Simulation summary

We ran PET-MAD-S 1.6+D3(BJ) (machine-learned potential) on InSb3Se2Te4 (space group Pm) and found that its mean atomic volume is 30 Å3/atom. We ran PET-OMAD-S (machine-learned potential) on A15 Cr3Ge (-3% uniaxial strain along [110]) and found that its mean atomic volume is 11 Å3/atom. When Sn2YKO6 (space group Fm-3m) is calculated with DFT (r2SCAN), the mean atomic volume is 13 Å3/atom. We ran MACE-MPA-0 (machine-learned potential) on Pb5S3Te2 (space group R-3m) (+1.6% biaxial strain in the (0001) plane) and found that its mean atomic volume is 31 Å3/atom. When 3R-tungsten disulfide (space group R3m) is calculated with DFT (LDA), the mean atomic volume is 17 Å3/atom. Measurements on it find a volume of 17.74 Å³/atom (diffraction). When zinc-blende germanium carbide (space group F-43m) (-2.25% biaxial strain in the (110) plane) is calculated with WC, the mean atomic volume is 12 Å3/atom. We ran PET-OMAD-S (machine-learned potential) on ordered TlCl0.5Br0.5 (space group R-3m) and found that its mean atomic volume is 33 Å3/atom. We ran DFT-PBE on WZrN2 (space group P4/mmm) and found that its mean atomic volume is 11 Å3/atom. We ran PET-MAD-S 1.6 (machine-learned potential) on ordered Sn0.5Si0.5O2 (space group Cmmm) and found that its mean atomic volume is 10 Å3/atom. When Ru2CaBaO6 (space group P4/mmm) (at 10 GPa) is calculated with SevenNet-l3i5 (machine-learned potential), the mean atomic volume is 12 Å3/atom. We ran MACE-MPA-0 (machine-learned potential) on NbBiPb2O6 (space group Amm2) and found that its mean atomic volume is 18 Å3/atom. We ran PET-OMat-S (machine-learned potential) on W4AlS8 (space group F-43m) and found that its mean atomic volume is 18 Å3/atom. We ran PET-OMAD-S+D3(BJ) (machine-learned potential) on Mg6Cd2S5Se3 (space group P3m1) (-1.5% biaxial strain in the (0001) plane) and found that its mean atomic volume is 23 Å3/atom. We ran vdW-DF-cx on ordered Hf0.75Ti0.25Se2 (space group C2/m) and found that its mean atomic volume is 24 Å3/atom. We ran DFT-PBEsol on beta′-AgMg (at 12 GPa) and found that its mean atomic volume is 16 Å3/atom. As measured, AgMg (Pm-3m) at ambient pressure has a volume of 18.16 Å³/atom (diffraction). When SnSiGe2 (space group Pmm2) is calculated with MACE-MPA-0 (machine-learned potential), the mean atomic volume is 25 Å3/atom.